DFT results

Task: estimate the Boltzmann transport with scattering in proportion to the density of states (r2SCAN's bands fitted to HSE06's, with spin-orbit coupling) result for HgGa4Sb4Te (space group No. 8) (temperature: 600, bands: hse06, doping: 19).
Answer: S (n_e = 10¹⁹ cm⁻³, T = 600 K, τ⁻¹ ∝ DOS) 15 μV/K and p-type Seebeck coefficient S (10¹⁹ cm⁻³, 600 K, DOS-proportional scattering) 204 μV/K

Task: estimate the hybrid DFT (HSE06) result for KInS2 (space group P63/mmc).
Answer: computed energy gap 3.03 eV

When YAsO4 (I41/amd) is measured, the volume is 12.40 Å³/atom (diffraction).
Q: What does hybrid DFT (HSE06) give for zircon-type yttrium arsenate?
A: The average volume per atom is 13.1 Å³/atom.

Q: What does DFT (r2SCAN) give for CaZrAs2 (space group No. 141)?
A: The average volume per atom is 22.8 Å³/atom.

Q: What does DFT (PBEsol) give for Rb3Ta(O2)4 (rubidium tetraperoxotantalate) (space group No. 121)?
A: The ρ is 4.73 g/cm3 and the E_hull (compound itself excluded from the hull) is 92 meV atom⁻¹.

Task: estimate the an index that was given by hand result for BaLa5Bi6 (space group C2/m) (gap: HSE06) (remark: with an index that was given by hand).
Answer: mask-induced best-focus difference between two pitches 14.5 nm, thickness for OD 3 at 193 nm 50 nm, image contrast of the mask's dense lines 92.3 %, n_film(193 nm) 0.90 and film k at 193 nm 2.28

Task: estimate the DFT (r2SCAN) result for La2I3Cl3 (space group No. 8).
Answer: magnetization M 0.00 μ_B/atom

Q: What does r2SCANh give for Zr3SiO8 (space group I-42m) (remark: without LO-TO splitting)?
A: The highest Γ-point phonon frequency is 859 cm-1.